Task: estimate the r²SCAN result for Mo (Im-3m) (+0.8% biaxial strain in the (111) plane).
Answer: phonon resistivity ρ<sub>ph</sub> perpendicular to c at T = 300 K 5.584 μΩ cm, c-axis resistivity due to electron-phonon scattering at 300 K 5.565 μΩ cm, e-ph coupling constant 0.425 and mean free path of electrons at 300 K 12.98 nm
In the lab, unstrained Mo (Im-3m) shows an electron–phonon coupling constant of 0.41 (by McMillan's formula, inverted McMillan formula from Tc and the Debye temperature). In the lab, unstrained Mo (bcc, Im-3m) shows a resistivity of 5.2 μΩ cm (273 K) and a resistivity of 5.3 μΩ cm (bulk).

Q: What does r²SCAN give for BaPtGa3 (I4mm)?
A: The phonon resistivity ρ<sub>ph</sub> perpendicular to c at T = 300 K is 21.38 μΩ cm, the c-axis resistivity due to electron-phonon scattering at 300 K is 37.70 μΩ cm, the e-ph coupling constant is 0.571 and the mean free path of electrons at 300 K is 6.239 nm.

Q: What does r²SCAN give for Zr<sub>2</sub>ScAl (P4mm, #99)?
A: The phonon resistivity ρ<sub>ph</sub> perpendicular to c at T = 300 K is 51.23 μΩ cm, the c-axis resistivity due to electron-phonon scattering at 300 K is 119.8 μΩ cm, the e-ph coupling constant is 0.729 and the mean free path of electrons at 300 K is 2.430 nm.

Task: estimate the GGA-PBEsol result for Pt<sub>2</sub>IrMo<sub>3</sub> (P4/mmm, #123).
Answer: phonon resistivity ρ<sub>ph</sub> perpendicular to c at T = 300 K 20.94 μΩ cm, c-axis resistivity due to electron-phonon scattering at 300 K 35.53 μΩ cm, e-ph coupling constant 0.784 and mean free path of electrons at 300 K 5.599 nm

Q: What does r²SCAN give for AlRh<sub>2</sub>Mg (P4/mmm, #123)?
A: The phonon resistivity ρ<sub>ph</sub> perpendicular to c at T = 300 K is 2.965 μΩ cm, the c-axis resistivity due to electron-phonon scattering at 300 K is 3.223 μΩ cm, the e-ph coupling constant is 0.106 and the mean free path of electrons at 300 K is 39.00 nm.

Q: What does r²SCAN give for Ta<sub>2</sub>Hf<sub>2</sub>CN<sub>3</sub> (P3m1, #156) (at the lattice parameters of Hf<sub>2</sub>Zr<sub>2</sub>CN<sub>3</sub>)?
A: The phonon resistivity ρ<sub>ph</sub> perpendicular to c at T = 300 K is 281.5 μΩ cm, the c-axis resistivity due to electron-phonon scattering at 300 K is 43.44 μΩ cm, the e-ph coupling constant is 1.285 and the mean free path of electrons at 300 K is 1.800 nm.

Q: What does GGA-PBEsol give for Hf<sub>4</sub>N<sub>3</sub> (I4/mmm, #139)?
A: The phonon resistivity ρ<sub>ph</sub> perpendicular to c at T = 300 K is 34.83 μΩ cm, the c-axis resistivity due to electron-phonon scattering at 300 K is 30.64 μΩ cm, the e-ph coupling constant is 0.580 and the mean free path of electrons at 300 K is 4.965 nm.

Task: estimate the r²SCAN result for AgHf<sub>4</sub>N<sub>2</sub>S (P-6m2, #187).
Answer: phonon resistivity ρ<sub>ph</sub> perpendicular to c at T = 300 K 35.84 μΩ cm, c-axis resistivity due to electron-phonon scattering at 300 K 86.22 μΩ cm, e-ph coupling constant 0.536 and mean free path of electrons at 300 K 4.329 nm